Within PET-OMAD-S (machine-learned potential), GaSc2N3 in P-3m1 is found to have a cell volume per atom of 10.6 Å^3/atom.

A 2D slab of ordered W0.5Mo0.5Se2 (+2.4% biaxial strain in its plane) was studied in LAK, where its ionization potential equals 5.47 eV.

tetragonal ordered InP0.5As0.5 in P-4m2 was studied in GFN1-xTB (tight binding), where its frequency of the lowest Γ-point optical mode (negative values denote imaginary frequencies) equals 33.21 cm-1.

Measurements on unstrained C (diamond, Fd-3m) find a highest zone-centre phonon of 1332 cm⁻¹ (single crystal, T2g, Raman). Within PBE, C in Fd-3m (-0.5% biaxial strain in the (001) plane) (remark: without LO-TO splitting) is found to have a highest phonon wavenumber at q = 0 (without LO–TO splitting) of 1304 cm-1.

As measured, PtMnSb (F-43m) has an ordered moment of 4.02 μB (for Mn, the spin part alone, by x-ray magnetic circular dichroism). tetragonal PtMnSb in I-4m2 was studied in PBE (remark: not the ground state), where its DOS near EF (about ±0.4 eV) equals 0.486 states/eV per atom and its maximum spin magnetic moment on a single atom equals 3.965 Bohr magnetons.

Within PBE, a 2D slab of InS (remark: without LO-TO splitting) is found to have a highest phonon wavenumber at q = 0 (without LO–TO splitting) of 277 cm-1.

Within PBE, tetragonal LaBiAl2O6 in P42/mcm is found to have an electron effective mass of 0.47 mₑ.

Measurements on BiScO3 (C2) find a volume of 13.73 Å³/atom (diffraction). cubic BiScO3 in Pm-3m was studied in SevenNet-l3i5+D3(BJ) (machine-learned potential), where its cell volume per atom equals 13.2 Å^3/atom.

GeSnO4 in P21/c (+1.6% biaxial strain in the (001) plane) was studied in r²SCAN, where its frequency of the lowest Γ-point optical mode (negative values denote imaginary frequencies) equals 136.8 cm-1.

Within LAK, monoclinic SiC in Cm is found to have a DOS near EF (about ±0.2 eV) of 0.122 states/eV per atom.

tetragonal GdFe4Al8 in I4/mmm (-2.4% biaxial strain in the (001) plane) was studied in MACE-MPA-0 (machine-learned potential), where its cell volume per atom equals 14.1 Å^3/atom.

tetragonal MgCuZn2O4 in P-42m was studied in PBE, where its magnetic moment per atom equals 0.12 Bohr magnetons per atom.

rhombohedral Mg6As3Bi in R-3m (+0.75% biaxial strain in the (0001) plane) was studied in PBEsol, where its a equals 9.220 angstrom, its c-axis length equals 10.19 angstrom, its volumetric mass density equals 3.849 g/cm^3, its mean NN distance equals 2.687 angstrom, its smallest first-neighbour distance of bismuth equals 2.940 angstrom and its largest Bi–ligand distance in the first coordination shell equals 2.940 angstrom.

Within r²SCAN, hexagonal In in P63/mmc (remark: without LO-TO splitting) is found to have a highest phonon wavenumber at q = 0 (without LO–TO splitting) of 112 cm-1.

trigonal RuMo2Si6 in P-3m1 was studied in WC, where its DOS near EF (about ±0.2 eV) equals 0.547 states/eV per atom.

orthorhombic RuNiCu in Fmm2 was studied in PBE, where its largest Ru–ligand distance in the first coordination shell equals 3.117 angstrom.

Within SevenNet-0+D3(BJ) (machine-learned potential), tetragonal CdSnO2 in P4mm is found to have a cell volume per atom of 15.6 Å^3/atom.

B1 ZnSe was studied in revPBE, where its elastic stiffness c44 equals 35.34 GPa.

Within SevenNet-l3i5 (machine-learned potential), Al2NP in P3m1 is found to have a Hill-averaged shear modulus GH of 37.26 GPa, a Hill-averaged Young's modulus of 100.1 GPa, an elastic stiffness c11 of 158.9 GPa, an elastic stiffness c12 of 87.94 GPa, an elastic stiffness c13 of 66.61 GPa and an elastic stiffness c33 of 201.3 GPa.

Within vdW-DF-C09, rhombohedral BiRuLa2O6 in R3 (at 10 GPa) is found to have a cell volume per atom of 13.5 Å^3/atom.

orthorhombic Hf3V2Ru2In4 in Pbam was studied in PBE, where its a equals 7.484 angstrom, its length of lattice vector b equals 17.22 angstrom and its c-axis length equals 3.213 angstrom.

cubic Zr3Sc in Pm-3m (+2.25% shear strain between [110] and [001]) was studied in PBEsol (remark: doubtful: it includes the strain energy of another functional's geometry), where its ΔE vs. the undeformed cell equals 1.559 meV/atom.

Within LDA, tetragonal NbO2 in P42/mnm (on the lattice of RuO2) is found to have a DOS near EF (about ±0.2 eV) of 0.625 states/eV per atom.

Within SevenNet-l3i5 (machine-learned potential), tetragonal PbGeTi2O6 in P4/mmm is found to have a frequency of the lowest Γ-point optical mode (negative values denote imaginary frequencies) of -240.6 cm-1.